Compound & Space group & Case & Functional & Remark & Result & expt. \\
\hline
TiO2-II & Pbcn & - & PET-MAD-S 1.6 (machine-learned potential) & - & V/N 10.2 Å³ per atom & TiO2 (P42/mnm): volume = 10.41 Å³/atom (diffraction) \\
GaAl$_{2}$PAs$_{2}$ & #119 & +3% biaxial strain in the (001) plane & GFN1-xTB (tight binding) & - & lowest Γ-point phonon frequency excluding acoustic modes (imaginary reported as negative) 67.88 cm^-1 & - \\
In2Ga2Se3Te & P3m1 & - & LDA & without LO-TO splitting & highest optical phonon frequency at Γ 268 cm^-1 & - \\
O3-NaRuO$_{2}$ & - & -3% uniaxial strain along [0001] & PET-OMat-S+D3(BJ) (machine-learned potential) & - & lowest Γ-point phonon frequency excluding acoustic modes (imaginary reported as negative) 194.8 cm^-1 & - \\
PtSbSe$_{3}$ & #12 & on the lattice of PtSbTe3 & rev-vdW-DF2 & - & mean nearest-neighbour distance 2.643 Å; average Se-site bond length (first coordination sphere) 2.863 Å & - \\
AlLuO$_{3}$ & #156 & - & PBEsol & - & lowest Γ-point phonon frequency excluding acoustic modes (imaginary reported as negative) 128.0 cm^-1 & - \\
NaZnAs & #129 & +2.25% biaxial strain in the (001) plane, other dimensions held & LDA & without LO-TO splitting & highest optical phonon frequency at Γ 238 cm^-1 & - \\
Hf$_{2}$TiS$_{6}$ & - & nanosheet, +1.5% biaxial strain in its plane & HSE06 & - & calculated bandgap energy 1.52 eV & - \\
MgAgAs-type LuNiSb & - & +2.4% biaxial strain in the (111) plane & PBEsol & - & V/N 20.3 Å³ per atom & unstrained LuNiSb (F-43m): volume = 20.04 Å³/atom (diffraction) \\
GePbCSn & P3m1 & - & MACE-MPA-0 (machine-learned potential) & - & incompressibility 61 GPa & - \\
SnCdSeTe & #123 & - & LDA & - & C$_{13}$ 26.45 GPa; C$_{33}$ 118.0 GPa; C$_{44}$ 16.92 GPa; Poisson's ratio (Voigt–Reuss–Hill average) 0.299; longitudinal acoustic velocity (polycrystalline average) 3.737 km/s; isotropic aggregate V$_{S}$ 2.002 km/s & - \\
TiSe2 & P42/nmc & - & r²SCAN & - & theoretical density 5.317 g cm⁻³; mean nearest-neighbour distance 2.550 Å; lattice parameter along the a axis 4.452 Å; unit cell dimension c 6.485 Å; Se-site bond length averaged over the 2 nearest neighbours 2.550 Å & TiSe2 (hexagonal, P-3m1): density = 5.26 g/cm³ \\
NbW & Cmmm & - & r²SCAN & - & incompressibility 244 GPa & - \\
Nb4AlC3 & P63/mmc & -0.75% biaxial strain in the (11-20) plane & PET-OMAD-S (machine-learned potential) & - & V/N 12.6 Å³ per atom & - \\
GaAl3N4 & Pm & - & PBEsol & - & hole eff. mass (directional harmonic avg.) 0.662 m_0 & - \\
Si$_{3}$C$_{5}$ & - & nanosheet, -0.8% biaxial strain in its plane & LDA & doubtful & ionization potential (IP) 5.09 eV & - \\
Hf$_{4}$ZrN$_{5}$ & #166 & +1% biaxial strain in the (010) plane & AM05 & - & V/N 11.6 Å³ per atom & - \\
Fe$_{3}$PdPtNi & #156 & - & PBE & doubtful: it includes the strain energy of another functional's geometry & enthalpy of formation 0.01 eV atom⁻¹ & - \\
WMoSe$_{4}$ & - & nanosheet & revPBE & - & calculated bandgap energy 1.56 eV & - \\
rock-salt GaN & Fm-3m & -1.5% biaxial strain in the (001) plane & PBE & without LO-TO splitting & highest optical phonon frequency at Γ 281 cm^-1 & unstrained GaN (F-43m): highest zone-centre phonon = 552 cm⁻¹ \\
TiNbB$_{2}$ & #123 & - & PET-MAD-S 1.6 (machine-learned potential) & - & incompressibility 191 GPa & - \\
BaCaHf$_{2}$O$_{6}$ & #123 & on the lattice of BaSrHf2O6 & vdW-DF-cx & - & calculated minimum direct energy gap 3.842 eV & - \\
Y2InN3 & I4/mmm & - & r²SCAN & - & V/N 14.1 Å³ per atom & - \\
Ni$_{3}$Al$_{5}$ & #123 & -1% biaxial strain in the (001) plane & PBEsol & - & V/N 12.7 Å³ per atom & - \\
Al$_{2}$Cu & #164 & +2% biaxial strain in the (0001) plane & LDA & - & lowest Γ-point phonon frequency excluding acoustic modes (imaginary reported as negative) 165.6 cm^-1 & - \\
Ni$_{4}$SiGe$_{3}$ & #31 & -3% uniaxial strain along [001] & PET-OMat-S (machine-learned potential) & - & strain energy E$_{s}$ 3.268 meV atom⁻¹; stress along the uniaxial loading direction (positive for tension) -2.515 GPa & - \\
TiCo2Al & P4/mmm & -4.5% uniaxial strain along [001], other dimensions held & r²SCAN & - & net magnetic moment μ 0.26 μB per atom & unstrained TiCo2Al (L2_1, Fm-3m): saturation moment per atom = 0.177 μB \\
Co$_{3}$Ni$_{2}$Si$_{10}$ & #12 & -2% uniaxial strain along [001] & PET-OMat-S (machine-learned potential) & - & V/N 12.8 Å³ per atom & - \\
In$_{8}$PAs$_{7}$ & #121 & - & PBE+D2 & doubtful: it includes the strain energy of another functional's geometry & enthalpy of formation 0.02 eV atom⁻¹ & - \\
ZrTiO$_{4}$ & #4 & - & HSE06 & - & calculated bandgap energy 4.13 eV & ZrTiO4 (alloy, Pbcn): band gap = 3.65 eV (diffuse reflectance at room temperature) \\
cubic perovskite CdCsF3 & - & - & PBE & - & lattice parameter along the a axis 4.559 Å; theoretical density 5.299 g cm⁻³; mean nearest-neighbour distance 2.468 Å; d$_{min}$(F–first shell) 2.279 Å; distance from fluorine to the furthest atom in its first coordination sphere 2.279 Å & a = 4.467 Å (cubic perovskite, 300 K, synchrotron powder x-ray diffraction), density = 5.639 g/cm³ (perovskite (cubic), 298 K, X-ray) \\
BeBrCl & #46 & -1% uniaxial strain along [001] & LDA & - & conduction-band effective mass 0.33 m_0 & - \\